[r2SCAN] Al1 Mn1 Si1 [Pnma, No. 62], (010) face, film 7.6 angstroms in thickness (remark: doubtful): net magnetization = 0.4 Bohr magnetons per atom
[PBEsol] rock salt CdSe, Ni_Cd, site fraction 1/16: lattice parameter along the a axis = 5.612 angstrom, mean dopant–neighbour distance over the 6 closest atoms = 2.589 angstrom, relative change in volume per atom = -0.839 %
[HSE06] As2 Ga1 In5 N3 P1 [Cm, No. 8] (remark: doubtful: it includes the strain energy of another functional's geometry): E_mix (ref. In6N3PAs2 and Ga6N3PAs2, both P31m) = -44.05 meV atom⁻¹
[PBEsol] chalcopyrite AgInS2 [I-42d], Nb substituting for Ag, 1 in 8 (remark: doubtful: the moment doesn't fit the electron count, so bands are partly filled on this k-mesh): total spin moment per cell = 0.815 Bohr magnetons, largest single-site spin moment (m_max) = 0.456 Bohr magnetons
[HSE06] D03 Fe3Ge, Ag_Fe (next to 4 Fe and 4 Ge), 16.7% Ag substitution: density of states within about 0.4 eV of the Fermi energy = 0.254 states/eV per atom, degree of spin polarisation around EF = -16.75 %, total spin moment per cell = 13.79 Bohr magnetons, largest single-site spin moment (m_max) = 2.991 Bohr magnetons
[HSE06] ordered Cd0.6Zn0.4Te [Cm, No. 8]: calculated VBM–CBM gap = 1.7 eV; vs experimental value: Cd0.6Zn0.4Te (alloy, F-43m): band gap 1.84 eV (film, 4.5 K, exciton photoluminescence plus binding energy)
[SevenNet-l3i5 (machine-learned potential)] ScTiAg4 [P4/mmm], (101) surface, 12.8 Å film: surface energy σ = 1.2 J/m²
[rMS-RPBEl] PtNi4 [I4/m]: calculated VBM–CBM gap = 0.0 eV
[HSE06+D3(BJ)] Mo1 O6 Te1 Zn1 [P21212, No. 18], vanadium dopant on a Mo site, site fraction 1/4: calculated widest band gap in the vicinity of the Fermi level = 2.674 eV, calculated HOMO-LUMO gap = 1.131 eV, total spin moment per cell = 1 Bohr magnetons, largest single-site spin moment (m_max) = 0.236 Bohr magnetons
[PBEsol] Mn1 S4 Y2 [Cmc21, No. 36], N_S (site 4 of 4), site fraction 1/16 (remark: not the ground state; doubtful: the moment doesn't fit the electron count, so bands are partly filled on this k-mesh): density of states within about 0.4 eV of the Fermi energy = 0.260 states/eV per atom, degree of spin polarisation around EF = 82.72 %, total spin moment per cell = 18.8 Bohr magnetons, largest single-site spin moment (m_max) = 4.114 Bohr magnetons
[r2SCAN] Ga2 Sn1 Ti5 [Fmmm, No. 69], Sb_Sn, site fraction 1/4: substitution energy = -0.7 eV
[r2SCAN] Ag1 Al1 Ga3 [P63mc, No. 186], (10-10) face, film 10.2 angstroms in thickness: electron work function = 4.2 eV
[HISS] Ca1 O6 V2 [C2/m, No. 12], Cr_V, 8.33% Cr substitution: calculated HOMO-LUMO gap = 4.211 eV, total spin moment per cell = 1 Bohr magnetons, largest single-site spin moment (m_max) = 0.919 Bohr magnetons
[rev-vdW-DF2] Nb2 S8 W1 Zr1 [Pmm2, No. 25]: density of states within about 0.4 eV of the Fermi energy = 0.536 states/eV per atom
[LDA] Hf1 Pd1 Te4 [P-3m1, No. 164], P_Te (next to 3 Pd), site fraction 1/16: density of states within about 0.4 eV of the Fermi energy = 0.369 states/eV per atom
[r2SCAN] 413 MAX phase Ti4AlN3, S_N (site 2 of 2), 4.17% S substitution: lattice parameter along the a axis = 3.000 angstrom, c-axis lattice parameter = 23.46 angstrom, mean dopant–neighbour distance over the 6 closest atoms = 2.245 angstrom, relative change in volume per atom = 1.585 %
[PBEsol+DMFT] Hf1 Ni4 P2 [P42/mnm, No. 136], V_P^0, 28-atom host supercell: largest persistent d-electron local moment in the paramagnet = 0.094 Bohr magnetons, max. d-shell μ_inst = 1.020 Bohr magnetons
[r2SCAN] Ni8 Ta1 [I4/mmm, No. 139], Co_Ni (next to 11 Ni and 1 Ta), site fraction 1/24: density of states within about 0.4 eV of the Fermi energy = 0.893 states/eV per atom, degree of spin polarisation around EF = -53.53 %, total spin moment per cell = 8.769 Bohr magnetons, largest single-site spin moment (m_max) = 1.854 Bohr magnetons
[r2SCAN] Co3 Rh1 [Pm-3m, No. 221]: net magnetization = 1.7 Bohr magnetons per atom
[r2SCAN+rVV10] Ag2 In1 Sn1 Te4 [I-42m, No. 121], Ti_Sn, site fraction 1/4: density of states within about 0.4 eV of the Fermi energy = 0.233 states/eV per atom, degree of spin polarisation around EF = 12.25 %, total spin moment per cell = 1.075 Bohr magnetons, largest single-site spin moment (m_max) = 0.956 Bohr magnetons
[r2SCAN+D3(BJ)-ATM] Ir1 Pt1 Si2 Y1 [P4/nmm, No. 129], (100) face, film 4.1 angstroms in thickness (remark: doubtful: it includes the strain energy of another functional's geometry): surface energy σ = 2.0 J/m²
[r2SCAN+SOC] Ga1 Ge2 Sb1 [I-42d, No. 122], (110) face, film 8.4 angstroms in thickness: electron work function = 4.5 eV
[SCAN+rVV10] Te3 V2 [R-3c, No. 167]: density of states within about 0.4 eV of the Fermi energy = 0.700 states/eV per atom, largest single-site spin moment (m_max) = 2.171 Bohr magnetons
[r2SCAN] B20 NiSi [P213]: V/N = 11 Å3/atom; vs experimental value: NiSi (Pnma): volume 12.09 Å³/atom (diffraction)